| Formula | Symmetry | System | Method | Remark | Result | lab value |
|---|---|---|---|---|---|---|
| Al2PAs | R3m, no. 160 | (0001) plane strained biaxially by +1.2% | DFT (PBEsol) | without LO-TO splitting | highest Γ-point phonon frequency 412 cm⁻¹ | - |
| fcc CrH2 | - | - | DFT (PBE) | not the ground state | density of states within about 0.2 eV of the Fermi energy 0.564 states/eV per atom; average vF 3.297 10⁵ m/s; near-EF spin polarization 21.50 %; G_VRH 101.2 GPa; E_VRH 253.5 GPa; elastic stiffness coefficient c11 306.1 GPa | - |
| HfTa2NbC4 | P2/m, no. 10 | under +3% shear between [010] and [001] | r2SCAN meta-GGA | doubtful: a label or description may not fit the structure that was computed | density of states within about 0.2 eV of the Fermi energy 0.302 states/eV per atom; strain energy 7.110 meV per atom; shearing stress 6.609 GPa | - |
| MgCr2Nb2O9 | Cmc2_1, no. 36 | - | PBE+U | - | maximum atom-resolved spin moment 2.960 μ_B | - |
| ZrPt2Se6 | P-3m1, no. 164 | (0001) plane strained biaxially by -2.4% | GFN1-xTB (tight binding) | doubtful: it relaxed to a cell whose proportions differ from the given one's by over 8% | cell volume per atom 19.8 Å³/atom | - |
| VSe2 | - | 2D sheet | r2SCAN meta-GGA | doubtful | net magnetic moment μ 0.31 μ_B/atom | - |
| sidorenkite (Na3MnCPO7) | - | -0.8% [010] uniaxial strain | DFT (PBEsol) | - | calculated energy band gap 1.90 eV | - |
| ScAlN2 | R-3m, no. 166 | (10-10) plane strained biaxially by -0.5% | DFT (PBEsol) | - | cell volume per atom 9.7 Å³/atom | - |
| Ga2Te2ClI | - | 2D sheet, both in-plane lattice constants changed by +3% | DFT (PBEsol) | - | hole effective mass (harmonic mean over directions) 0.399 m₀; strain energy 8.729 meV per atom; mean normal membrane stress (tension positive) 1.217 N/m | - |
| AlSi2O6 | C222, no. 21 | (001) plane strained biaxially by -3% | DFT (PBEsol) | - | longest center-to-vertex distance in the O coordination polyhedron 1.731 Å; (001) out-of-plane strain 4.077 % | - |
| MgCu2-type BaPd2 | - | (001) plane strained biaxially by +2.4% | DFT (PBEsol) | doubtful | density of states within about 0.2 eV of the Fermi energy 0.228 states/eV per atom | - |
| RuNiCu | Fmm2, no. 42 | under 15 GPa | DFT (PBE) | - | lattice constant a 2.698 Å; unit-cell edge length b 4.191 Å; unit-cell edge length c 12.51 Å; crystal density 10.48 g/cc; nearest-neighbor distance averaged over all atoms 2.427 Å; minimum first-shell distance around Ru 2.480 Å | - |
| 3R beta-In2Se3 | - | constrained to the Sb2Se3 lattice | DFT-LDA | doubtful | density of states within about 0.2 eV of the Fermi energy 0.118 states/eV per atom | - |
| VO2 | Pmc2_1, no. 26 | (001) plane strained biaxially by +4.5% | DFT-LDA | not the ground state | net magnetic moment μ 0.00 μ_B/atom | - |
| Sn3GeSi2N8 | Pm, no. 6 | - | MACE-MPA-0 (machine-learned potential) | - | Debye characteristic temperature from elastic data 429.2 K | - |
| Li6NBr3 | I4/m | started as I4/m | HSE06@PBE | - | calculated energy band gap 3.36 eV | - |
| In4P3As | Amm2, no. 38 | under +1.5% shear between [100] and [001] | GFN1-xTB (tight binding) | - | strain energy 0.529 meV per atom; shearing stress 0.433 GPa | - |
| ScTlSe2 | R-3m | -2.4% uniaxial strain along [0001] | DFT (PBE) | - | cell volume per atom 26.5 Å³/atom | - |
| Mo3Mn3IrPt | Pm | +3% biaxial strain in the (001) plane | DFT-LDA | - | cell volume per atom 13.6 Å³/atom | - |
| TiTaC2 | Pmmn, no. 59 | under +4.5% shear between [001] and [100] | r2SCAN meta-GGA | - | density of states within about 0.2 eV of the Fermi energy 0.287 states/eV per atom; strain energy 16.97 meV per atom; shearing stress 11.24 GPa | - |
| ThSe2 | Pnma, no. 62 | - | SevenNet-0 (machine-learned potential) | without LO-TO splitting | highest Γ-point phonon frequency 182 cm⁻¹ | - |
| beta-SiC | - | under 4 GPa | DFT (PBEsol) | - | cell volume per atom 10.3 Å³/atom | SiC (F-43m) at ambient pressure: volume 10.35 Å³/atom (diffraction) |
| MnFeCo3Ni3 | P-4m2 | +2.4% biaxial strain in the (001) plane | DFT (PBEsol) | - | net magnetic moment μ 1.42 μ_B/atom | - |
| Zr2NC | R-3m, no. 166 | constrained to the Zr2NO lattice | DFT (PBE) | - | density of states within about 0.2 eV of the Fermi energy 0.242 states/eV per atom; average vF 8.365 10⁵ m/s | - |
| SnSiO4 | C222_1, no. 20 | - | HSE06@PBE | - | calculated energy band gap 4.84 eV | - |
| Pb3ZrTi2O9 | Cmmm | - | HSE06 hybrid DFT | - | calculated minimum vertical band gap 3.319 eV | - |
| TiNi3Al2 | P-3m1, no. 164 | - | DFT (PBE) | - | cell volume per atom 12.6 Å³/atom | - |
| CsSnClI2 | P4/mmm, no. 123 | under 4 GPa | PET-OMAD-S (machine-learned potential) | - | cell volume per atom 35.7 Å³/atom | - |
| LiBiPCl | Pmn2_1, no. 31 | - | DFT (PBEsol) | - | calculated minimum vertical band gap 0.672 eV | - |
| MgCuGaAl3O8 | R3m, no. 160 | - | MACE-MPA-0 (machine-learned potential) | without LO-TO splitting | highest Γ-point phonon frequency 704 cm⁻¹ | - |
| alpha-NaH2N | Fddd | +3% uniaxial strain along [001] | DFT (PBE) | - | calculated energy band gap 2.00 eV | - |
| MgGa2O4 | I4/mmm, no. 139 | - | DFT (PBEsol) | - | formation energy per atom -1.45 eV atom⁻¹ | - |